hybrid DFT (HSE06) predicts that Na4 O12 Sn5 (P-1, No. 2) has a V/N of 14.1 Å³/atom.

DFT (r2SCAN) predicts that In1 La3 Te6 (Cmc21, No. 36) has a V/N of 37.4 Å³/atom.

r2SCAN+U gives Bi2 Mn1 O6 Sc1 (C2/c, No. 15) a V/N of 13.1 Å³/atom.

DFT (r2SCAN) predicts that Mn1 O5 Se1 (C2/c, No. 15) has a V/N of 12.0 Å³/atom.

DFT (r2SCAN) predicts that O12 Sb1 Sm6 (R-3, No. 148) has a V/N of 14.6 Å³/atom.

DFT (r2SCAN) predicts that Ni2 Sc3 Zn3 (Cmcm, No. 63) has a V/N of 16.4 Å³/atom.

When As1 Cu1 Mg1 (Pnma) is measured, the volume is 16.40 Å³/atom (diffraction). DFT (r2SCAN) predicts that As1 Cu1 Mg1 (Pnma, No. 62) has a V/N of 16.2 Å³/atom.

hybrid DFT (HSE06) predicts that Bi2 Ca3 Te6 (R-3m, No. 166) has a V/N of 34.4 Å³/atom.

vdW-DF-cx gives Bi2OS2 (P4/nmm) a V/N of 21.6 Å³/atom.

DFT (r2SCAN) predicts that ordered Zr0.5Ti0.5C (R-3m, No. 166) has a V/N of 11.6 Å³/atom.

r2SCAN+U gives Co1 O6 Y3 (Cmc21, No. 36) a V/N of 13.3 Å³/atom.

DFT (r2SCAN) gives TmZnGe (P63/mmc) a V/N of 19.3 Å³/atom.